Calculated properties

| Crystal | Symmetry | System | Functional | Remark | Result | measured |
|---|---|---|---|---|---|---|
| Cd3Hg2Se5 | I-4m2 | +2% uniaxial strain along [100] | r2SCAN+SOC | - | E_strained − E_unstrained 1.497 meV atom⁻¹; uniaxial stress (tension positive) 0.830 GPa | - |
| InGa4P5 | R3m | -1% uniaxial strain along [0001] | PBEsol | without LO-TO splitting | top zone-centre optical mode 386 cm-1 | - |
| Sr2NiGe | R3m | - | SevenNet-0 (machine-learned potential) | - | lowest zone-center optical phonon frequency (negative if imaginary) 61.33 cm-1 | - |
| Ta4ZrNbC2N4 | Cm | - | rMS-RPBEl | doubtful: it includes the strain energy of another functional's geometry | enthalpy of mixing ΔH_mix from the Pm end members Ta2NbCN2 and Ta2ZrCN2 1.992 meV atom⁻¹ | - |
| ZnP2 | I4_122 | - | PBEsol | - | conduction-band effective mass 0.26 m_e | - |
| TaNiCuZn | F-43m | - | PBEsol | - | calculated band gap 0.00 eV | - |
| Y2RuAgC | P4/mmm | - | HSE06 | - | lowest zone-center optical phonon frequency (negative if imaginary) 53.17 cm-1 | - |
| BaBiAsO6 | P312 | - | LDA | - | elastic stiffness c33 114.7 GPa; elastic stiffness c44 38.92 GPa; ν_H 0.321; speed of sound (longitudinal, polycrystalline) 4.925 km s⁻¹; transverse elastic wave velocity in the polycrystal 2.530 km s⁻¹; elastic Debye temperature θ_D 342.7 K | - |
| Cs2KMoBr4F2 | I4/mmm | - | PBEsol+DMFT | - | max. long-lived d moment (PM state) 2.873 μ_B; instantaneous d-shell moment (maximum over sites) 3.030 μ_B | - |
| LuMoO4Cl | P-1 | - | PBEsol | - | total (electronic + ionic) dielectric constant 9.4 | - |
| TiSi2-type RuAl2 | - | +0.75% uniaxial strain along [010] | HSE06 | - | calculated band gap 0.59 eV | unstrained RuAl2 (Fddd): band gap 0.3 eV (polycrystal, 95% dense, Arrhenius fit of resistivity above 500 K) |
| Zr2TiAu | P4/mmm | - | PBEsol | - | intrinsic resistivity at 300 K 60.1 micro-ohm cm | - |
| Ba2Mn2FeCoP4 | C222 | at 9 GPa | HSE06 | - | lowest zone-center optical phonon frequency (negative if imaginary) 109.7 cm-1 | - |
| ScAgTe2 | P-3m1 | - | BEEF-vdW | - | E_form -0.78 eV per atom | - |
| Rb2NbSeBrCl4 | I4mm | - | PET-MAD-S 1.6 (machine-learned potential) | - | elastic Debye temperature θ_D 150.7 K | - |
| ScFe4Au | F-43m | - | r2SCAN+rVV10 | - | E_form -0.13 eV per atom | - |